Calculated properties

Calculations on O₄SiZr (I4₁/amd, no. 141) with PBE0 yield an elastic constant C33 of 492 GPa, an elastic constant C44 of 111 GPa and an elastic constant C66 of 49.7 GPa. Experiment gives O4SiZr (I41/amd) a C33 of 490 GPa (zircon, single crystal, nonmetamict), a C44 of 113.5 GPa (zircon, 293 K, resonant ultrasound spectroscopy) and a C66 of 48.3 GPa (zircon, single crystal, 298 K, nonmetamict).
With PBE0, we obtain for NaVSi2O6 (C2/c) an elastic constant C33 of 287 GPa, an elastic constant C44 of 64.1 GPa and an elastic constant C66 of 94.5 GPa.
Calculations on calcite CCaO₃ (R3̄c, no. 167) with r²SCANh yield an elastic constant C33 of 90.7 GPa, an elastic constant C44 of 36.5 GPa and an elastic constant C66 of 47.7 GPa. Experiment gives it a C33 of 84 GPa (calcite), a C44 of 33.5 GPa (calcite) and a C66 of 43.7 GPa (calcite, single crystal).
Calculations on trigonal Bi₂Mg₃ with MS2 yield an elastic constant C33 of 71.9 GPa, an elastic constant C44 of 15.5 GPa and an elastic constant C66 of 14.4 GPa.
Calculations on Al₂BeO₄ (Pnma, no. 62) with BEEF-vdW yield an elastic constant C33 of 491 GPa, an elastic constant C44 of 135 GPa and an elastic constant C66 of 132 GPa.
Calculations on antifluorite Mg₂Pb with r²SCAN+rVV10 yield an elastic constant C33 of 81.4 GPa, an elastic constant C44 of 37.1 GPa and an elastic constant C66 of 37.1 GPa. In experiments on it, the C44 is 30.9 GPa.
Calculations on orthorhombic Br₃CsPb (Pnma, no. 62) with RPBE yield an elastic constant C33 of 19.9 GPa, an elastic constant C44 of 5.1 GPa and an elastic constant C66 of 5.7 GPa.
Calculations on layered LiCoO2 (R-3m) with GGA-PBEsol yield an elastic constant C33 of 224 GPa, an elastic constant C44 of 60.0 GPa and an elastic constant C66 of 128 GPa.
With r²SCAN, we obtain for TmPO4 (I41/amd) an elastic constant C33 of 403 GPa, an elastic constant C44 of 87.6 GPa and an elastic constant C66 of 23.3 GPa. As measured, it has a C44 of 67 GPa (zircon, earlier measurement) and a C66 of 16 GPa (zircon, earlier measurement).
With r²SCAN+D4, we obtain for B20 CoSi an elastic constant C33 of 432 GPa, an elastic constant C44 of 138 GPa and an elastic constant C66 of 138 GPa. In experiments on it, the C44 is 118.5 GPa (single crystal, 6.5 K, sound velocities).
Calculations on chromite (Cr₂FeO₄) with revPBE yield an elastic constant C33 of 234 GPa, an elastic constant C44 of 83.1 GPa and an elastic constant C66 of 83.1 GPa. In the lab, it shows a C44 of 116.7 GPa (chromite, single crystal, 298 K).
With PBE+D3, we obtain for Al₂Ce (Fd3̄m, no. 227) an elastic constant C33 of 170 GPa, an elastic constant C44 of 43.3 GPa and an elastic constant C66 of 43.3 GPa.
Calculations on rutile GeO2 (P42/mnm) with revPBE yield an elastic constant C33 of 487 GPa, an elastic constant C44 of 124 GPa and an elastic constant C66 of 212 GPa. Measurements on it find a C33 of 599.4 GPa (rutile structure, 298 K), a C44 of 161.5 GPa (rutile structure, 298 K) and a C66 of 258.4 GPa (single crystal, ultrasonics).
With revPBE, we obtain for Ge₃O₁₁Pb₅ (P3, no. 143) an elastic constant C33 of 48.2 GPa, an elastic constant C44 of 14.1 GPa and an elastic constant C66 of 16.6 GPa. Measurements on Ge3O11Pb5 (P3) find a C33 of 93 GPa (298 K, ultrasonic pulse superposition), a C44 of 22.3 GPa (298 K, ultrasonic) and a C66 of 21.1 GPa (298 K, ultrasonic).
Calculations on zinc-blende BeTe with r²SCAN yield an elastic constant C33 of 101 GPa, an elastic constant C44 of 52.3 GPa and an elastic constant C66 of 52.3 GPa.
With AM05, we obtain for cubic Hf₃N₄ an elastic constant C33 of 474 GPa, an elastic constant C44 of 148 GPa and an elastic constant C66 of 148 GPa.
With GGA-PBE, we obtain for F₃Sc (Pm3̄m, no. 221) an elastic constant C33 of 232 GPa, an elastic constant C44 of 18.7 GPa and an elastic constant C66 of 18.7 GPa.
With revPBE+D3, we obtain for orthorhombic GaLaO₃ an elastic constant C33 of 291 GPa, an elastic constant C44 of 91.7 GPa and an elastic constant C66 of 96.2 GPa.
With LDA, we obtain for Al₂Be₃O₁₈Si₆ beryl an elastic constant C33 of 285 GPa, an elastic constant C44 of 62.0 GPa and an elastic constant C66 of 84.9 GPa. In experiments on it, the C33 is 283.4 GPa (hexagonal, single crystal, 298 K), the C44 is 66 GPa (beryl, single crystal, adiabatic) and the C66 is 86.6 GPa (beryl, single crystal, bending and twisting rods).
With revPBE+D3, we obtain for CrNaO₆Si₂ (C2/c, no. 15) an elastic constant C33 of 268 GPa, an elastic constant C44 of 66.9 GPa and an elastic constant C66 of 97.0 GPa.
With AM05, we obtain for Fe2P (P-62m) an elastic constant C33 of 401 GPa, an elastic constant C44 of 152 GPa and an elastic constant C66 of 102 GPa.
Calculations on alpha-quartz-type GaAsO4 (P3121) with rev-vdW-DF2 yield an elastic constant C33 of 95.9 GPa, an elastic constant C44 of 26.0 GPa and an elastic constant C66 of 15.8 GPa. When it is measured, the C33 is 103.5 GPa (single crystal, Brillouin spectroscopy), the C44 is 30.7 GPa (single crystal, Brillouin spectroscopy) and the C66 is 19.1 GPa (by Brillouin spectroscopy, on a single crystal).
With SCAN, we obtain for alpha-BW an elastic constant C33 of 610 GPa, an elastic constant C44 of 221 GPa and an elastic constant C66 of 248 GPa.
Calculations on zircon-type LuO₄P (I4₁/amd, no. 141) with HSE yield an elastic constant C33 of 393 GPa, an elastic constant C44 of 83.2 GPa and an elastic constant C66 of 23.4 GPa. When it is measured, the C33 is 382 GPa (Brillouin scattering), the C44 is 84.6 GPa (Brillouin scattering) and the C66 is 21.7 GPa (Brillouin scattering).
Calculations on strontianite (SrCO3) (Pnma) with BLYP yield an elastic constant C33 of 90.1 GPa, an elastic constant C44 of 30.3 GPa and an elastic constant C66 of 21.5 GPa.
Calculations on 3C-SiC (F-43m) with vdW-DF2 yield an elastic constant C33 of 375 GPa, an elastic constant C44 of 234 GPa and an elastic constant C66 of 234 GPa. In the lab, SiC (F-43m) shows a C44 of 256 GPa (zinc blende (3C, beta), quoted earlier experiment).
Calculations on xenotime HoO₄P with r²SCANh yield an elastic constant C33 of 400 GPa, an elastic constant C44 of 83.0 GPa and an elastic constant C66 of 19.9 GPa.
With GGA-PBE, we obtain for MnB4 (P21/c) an elastic constant C33 of 532 GPa, an elastic constant C44 of 236 GPa and an elastic constant C66 of 231 GPa.
Calculations on NaTl-type InLi with MS2 yield an elastic constant C33 of 43.8 GPa, an elastic constant C44 of 30.9 GPa and an elastic constant C66 of 30.9 GPa. When it is measured, the C44 is 26.66 GPa (single crystal, 293 K, ultrasonic).
With MS2, we obtain for barite (BaO₄S) an elastic constant C33 of 104 GPa, an elastic constant C44 of 5.2 GPa and an elastic constant C66 of 21.8 GPa.
With r²SCAN+D3, we obtain for B₂HfO₅ (P2₁/c, no. 14) an elastic constant C33 of 468 GPa, an elastic constant C44 of 161 GPa and an elastic constant C66 of 138 GPa.
With PBE+D3, we obtain for C15 Cr₂Nb (Fd3̄m, no. 227) an elastic constant C33 of 321 GPa, an elastic constant C44 of 72.3 GPa and an elastic constant C66 of 72.3 GPa.